Compound; Symmetry; System; Theory; Remark; Result; measured
LaTiAl2O6; I-42m; P = 1.5 GPa; SevenNet-l3i5+D3(BJ) (machine-learned potential); -; volume 9.9 Å³/atom; -
AlB5N6; Amm2; -; LDA; -; calculated smallest direct gap 2.872 eV; -
Pt2Ga3; P-3m1; -; PBE; -; volume 17.0 Å³/atom; volume = 15.95 Å³/atom (diffraction)
TaNbRu5Pt; Pmm2; (001)-plane biaxial strain: -3%, cell clamped out of plane; PBE; -; "density of states within about 0.2 eV of the Fermi level 0.927 states/eV per atom; energy relative to the unstrained cell 57.84 meV/atom; mean in-plane stress, positive in tension -21.81 GPa"; -
NiTi2; Fm-3m; in the unit cell of NiCu2; PBE; -; magnetic moment 0.00 μB/atom; -
TiSSe; P3m1; in the unit cell of HfSSe; rev-vdW-DF2; -; "elastic constant C33 12.98 GPa; elastic constant C44 8.17 GPa"; -
Sn2SSe; Pmm2; (001) in-plane biaxial strain of +2%; PBE; -; "lattice constant a 4.277 Å; lattice constant b 6.080 Å; lattice constant c 4.224 Å; density 5.269 g/cm³; mean distance to the nearest neighbour 2.872 Å; shortest distance from Sn to its first shell of neighbours 2.788 Å"; -
AuInSeTe; R3m; +0.8% uniaxial strain along [0001]; PBE; -; volume 32.4 Å³/atom; -
MnFePd3Ni3; P-4m2; -; vdW-DF2; -; volume 14.4 Å³/atom; -
Ba2SeI2; Ibam; -; PBE; -; formation energy -1.90 eV/atom; -
MgPb4S3Se2; Cm; +1.5% shear strain between [001] and [010]; PET-OMAD-S (machine-learned potential); -; "energy relative to the unstrained cell 0.730 meV/atom; shear stress 0.616 GPa"; -
SrMnSi; P4/nmm; -; PBEsol; -; "density of states within about 0.2 eV of the Fermi level 0.713 states/eV per atom; spin polarisation near the Fermi level -18.32 %; largest spin moment on one atom 2.088 μB"; -
SnGeSSe; R3m; -; GW (G0W0 from PBE); doubtful: the gap is so narrow that the bands may be crossed or inverted; calculated smallest direct gap 0.102 eV; -
MgPbZr2O6; Pmm2; -; SevenNet-0 (machine-learned potential); -; formation energy -2.58 eV/atom; -
BaSrF4; P4/mmm; (100) in-plane biaxial strain of +2%; PBE; -; "lowest optical phonon at the zone centre (negative if imaginary) 92.60 cm⁻¹; mean electronic relative permittivity 2.264; long-wavelength refractive index (mean over directions) 1.505"; -
HfTi3O8; Cm; (001) in-plane biaxial strain of -2.25%; PBE; -; calculated smallest direct gap 2.930 eV; -
MnFe4Co3; Cmm2; -; MEAM (force field); -; bulk modulus 191 GPa; -
TaWTe4; -; 2D slab, biaxially strained in plane by -1%; MS2; -; "density of states within about 0.2 eV of the Fermi level 0.666 states/eV per atom; energy relative to the unstrained cell 2.722 meV/atom; mean in-plane stress, positive in tension -1.071 N/m"; -
HfPtSi; F-43m; -; PET-OMAD-S+D3(BJ) (machine-learned potential); -; "longitudinal speed of sound in a polycrystal 4.763 km/s; transverse speed of sound in a polycrystal 2.301 km/s; elastic Debye temperature 294.3 K"; -
Cd2SSe; Cm; Cm ordering, 44% unlike pairs; LDA; -; formation energy -0.61 eV/atom; -
La2CoCuSb4; P-4m2; (001) in-plane biaxial strain of +0.75%; PBEsol; -; "density of states within about 0.2 eV of the Fermi level 0.695 states/eV per atom; spin polarisation near the Fermi level -29.63 %; energy relative to the unstrained cell 1.156 meV/atom; mean in-plane stress, positive in tension 1.028 GPa"; -
TiNbGe4; F222; -; PET-OMAD-S (machine-learned potential); -; volume 15.7 Å³/atom; -
PbZn4Te5; R3m; -; PBEsol; -; volume 30.8 Å³/atom; -
HfAu2; I4/mmm; P = 8 GPa; PBE; without LO-TO splitting; highest zone-center phonon 158 cm-1; -